First-principles data

According to PET-MAD-S 1.6 (machine-learned potential), ordered FrPtBr1.5Cl1.5 (R-3m) has a lowest optical phonon frequency at Γ (imaginary shown as negative) of 42.12 1/cm.

At the PBEsol level, Pb$_{4}$CdS$_{5}$ (#139) shows a lowest optical phonon frequency at Γ (imaginary shown as negative) of -51.64 1/cm, a strong optical absorption onset E$_{onset}$ at 10 μm⁻¹ of 1.613 eV, a reflectance at 589 nm of 47.39 %, a n at 589 nm of 5.059, an extinction coefficient at 589 nm of 1.323 and a n at 193 nm of 1.133.

At the PET-OMat-S (machine-learned potential) level, LuTi2Ir2 (I4/mmm) shows a formation energy of -0.82 eV/atom.

According to HSEsol, AgHg$_{2}$GaS$_{2}$Se$_{2}$ (#8) (in the AgCd$_{2}$GaS$_{2}$Se$_{2}$ lattice) has a computed direct gap E$_{g}$,dir of 0.552 eV.

At the PBEsol level, ordered Hg$_{0.5}$Mg$_{0.25}$Zn$_{0.25}$Se (#39) shows an average volume per atom of 26.4 Å³ per atom.

At the WC level, hcp elemental ruthenium (#194) (+0.75% uniaxial deformation along [11$\bar{2}$0]) shows an average volume per atom of 13.5 Å³ per atom. Measurements on unstrained Ru (P63/mmc) find a volume of 13.55 Å³/atom (diffraction).

According to PBEsol, SmCoSi (#129) (at p = 6 GPa) has a magnetic moment of 1.98 μB per atom.

At the PBEsol level, RbAgF$_{3}$ (#140) shows a DOS within ~0.4 eV of E$_{F}$ of 0.265 states/eV per atom.